Simulation summary

compound & symmetry & method & remark & result & observed \\
\hline
GdH3Rh5 & P31m & r2SCAN meta-GGA & - & largest atomic moment 6.92 μB; magnetisation 0.74 T; size of the spin polarisation at Fermi level 4 %; lead of parallel spins over the best other order 1 meV per magnetic atom & - \\
Li2MnP2Rh & P4/nmm & r2SCAN meta-GGA & - & largest atomic moment 3.54 μB; magnetisation 0.00 T; size of the spin polarisation at Fermi level 0.0 %; lead of parallel spins over the best other order -469.5 meV per magnetic atom & - \\
defect pyrochlore CsO6W2 & - & r²SCAN+rVV10 & - & largest atomic moment 0.23 μB; magnetisation 0.09 T; size of the spin polarisation at Fermi level 100 % & - \\
Ni5O10Pt2 & C2/m & r²SCAN+U & - & largest atomic moment 1.68 μB; magnetisation 0.00 T; lead of parallel spins over the best other order -52 meV per magnetic atom & - \\
BrCl2W & Cmcm & r²SCAN+U+rVV10 & - & largest atomic moment 1.84 μB; magnetisation 0.00 T & - \\
Au6Co8Sn13Zr13 & R3 & r2SCAN meta-GGA & the magnetic order is undecided & largest atomic moment 1.85 μB; magnetisation 0.00 T; lead of parallel spins over the best other order -1 meV per magnetic atom & - \\
Ag4FNiO2 & C2/m & DFT (PBEsol) & - & largest atomic moment 0.44 μB; magnetisation 0.00 T; size of the spin polarisation at Fermi level 0.0 %; lead of parallel spins over the best other order -5 meV per magnetic atom & - \\
Ge2LaMn2 & I4/mmm & DFT (PBE) & - & largest atomic moment 3.00 μB; magnetisation 0.00 T; size of the spin polarisation at Fermi level 0.0 %; lead of parallel spins over the best other order -62 meV per magnetic atom & ordered moment = 3.13 μB (ThCr2Si2-type tetragonal, for Mn, 28 K, powder neutron diffraction), saturation moment per atom = 0.624 μB (single crystal, 10 K, SQUID magnetometry) \\
Al3Pd2U & P6/mmm & DFT (PBE) & - & largest atomic moment 2.16 μB; magnetisation 0.00 T; size of the spin polarisation at Fermi level 0.0 %; lead of parallel spins over the best other order -51 meV per magnetic atom & ordered moment = 0.85 μB (hexagonal, for U) \\
manganese(II) aluminate spinel & Fd-3m & r²SCAN+U & - & largest atomic moment 4.01 μB; magnetisation 0.00 T; lead of parallel spins over the best other order -28 meV per magnetic atom & ordered moment = 3.3 μB (spinel, for Mn, neutron diffraction) \\
tungsten(IV) oxydichloride (WOCl2) & C2/c & r²SCAN+U & - & largest atomic moment 1.23 μB; magnetisation 0.00 T; lead of parallel spins over the best other order -1.7 meV per magnetic atom & - \\
BrMnN & Pmmn & r²SCAN+rVV10 & - & largest atomic moment 2.69 μB; magnetisation 0.70 T; size of the spin polarisation at Fermi level 100 %; lead of parallel spins over the best other order 0.0 meV per magnetic atom & - \\